1. Bi4As2Se3 (P-3m1), -2% [1-100] uniaxial strain: B3LYP theoretical lowest direct bandgap 1.209 eV
2. HfZr2WN4 (P2/m): GGA-PBEsol near-Fermi-level density of states (DOS, window half-width ≈ 0.2 eV) 0.333 states/eV per atom
3. ScB3N4 (Pm): sX-LDA atomic volume 8 Å³ per atom
4. Bi3SbO4F4 (Cm): SevenNet-0+D3(BJ) (machine-learned potential) B0 49 GPa
5. Al2V3HfC2 (P3m1): PET-OMat-S (machine-learned potential) heat of formation -0.5 eV/atom
6. NiBaSO (Cmcm): HSE06 hybrid DFT heat of formation -1.4 eV/atom
7. TiPSe (Immm), at the lattice parameters of ZrPSe: r2SCAN meta-GGA average nearest-neighbour interatomic distance 2.633 Å, ⟨d⟩ from the Ti site to its 8 NNs 2.739 Å
8. ordered Ga0.25In0.75As (P2/m), at 6 gigapascals: HSEsol atomic volume 20 Å³ per atom
9. BiAgCaSr (F-43m): r2SCAN meta-GGA B0 37 GPa
10. AlIn2Y2N5 (R-3m): r2SCAN meta-GGA static dielectric constant ε0 37
11. Ga3Co2Mn (P4/mmm): HSE06 hybrid DFT (remark: doubtful: the cell isn't fully relaxed) magnetic moment 1.0 μB per atom
12. CdZn3RhSc (R3m): GGA-PBEsol electron effective mass 1.18 m₀
13. RbGeP (R3m): GGA-PBEsol Debye temperature from elastic wave velocities 282.4 K
14. strontium aluminate (Fd-3m): DD-RSH-CAM theoretical band gap 6.8 eV; vs experiment: SrAl2O4 (P21): band gap 6.5 eV
15. In2LiPd (Fm-3m): SCAN heat of formation -0.6 eV/atom
16. Pb3SiO6 (R-3): r2SCAN meta-GGA (remark: without LO-TO splitting) highest phonon wavenumber at q = 0 (without LO–TO splitting) 704 1/cm
17. CsCl-type InRh (Pm-3m), -3% biaxial strain in (001), no Poisson relaxation: HSE06 hybrid DFT theoretical band gap 0.0 eV
18. Zr3Ru (Immm): HSE06 hybrid DFT atomic volume 20 Å³ per atom
19. ThCdK2TeS3 (Pm): GGA-PBEsol heat of formation -1.3 eV/atom
20. NbNi4Ga (C2/m), +1% biaxial strain in the (010) plane: r2SCAN meta-GGA near-Fermi-level density of states (DOS, window half-width ≈ 0.2 eV) 0.692 states/eV per atom, energy difference ΔE with respect to the unstrained lattice 1.184 meV atom⁻¹, mean in-plane stress σ∥ (positive = tensile) 1.368 GPa
21. α-lithium oxide, +2.4% [110] uniaxial strain: HSE06 hybrid DFT theoretical lowest direct bandgap 6.956 eV
22. Al2CaB2O7 (R32), at 2 gigapascals: r2SCAN meta-GGA minimum optical phonon frequency ω_min at the Γ point (imaginary modes negative) -31.84 1/cm, mean electronic dielectric constant ε∞ 2.405, directionally averaged long-wavelength refractive index 1.551, birefringence (ne − no) -0.069
23. In4KI5 (I4/m): RS-DDH theoretical lowest direct bandgap 2.544 eV
24. CrCaF6 (R-3): HSE06 hybrid DFT magnetic moment 0.2 μB per atom
25. Zr4CuPdAs6 (I-42m): GGA-PBEsol theoretical band gap 0.0 eV
26. alpha-cristobalite germanium dioxide (P4_12_12): r²SCAN50+SOC theoretical band gap 9.5 eV; vs experiment: GeO2 (rutile, P42/mnm): band gap 4.68 eV
27. 4H-tin disulfide, -3.6% strain along the [11-20] axis, no transverse cell relaxation: r²SCAN+D3(BJ) theoretical band gap 1.4 eV; vs experiment: unstrained SnS2 (4-layer polytype, P63mc): band gap 2.22 eV (optical absorption)
28. Al2C (P-3m1): HISS theoretical band gap 0.0 eV
29. Au2RuZr (P4/mmm): vdW-DF-cx atomic volume 17 Å³ per atom
30. NaCaCdBi (F-43m): GGA-PBEsol heat of formation -0.5 eV/atom
31. TiSb2 (I4/mmm): MS1 atomic volume 21 Å³ per atom; vs experiment: TiSb2 (I4/mcm): volume 21.42 Å³/atom (293 K, diffraction)
32. Sr2ZnSbBi (Pmmn): r²SCAN+D3(BJ) (remark: doubtful: it includes the strain energy of another functional's geometry) heat of formation -0.9 eV/atom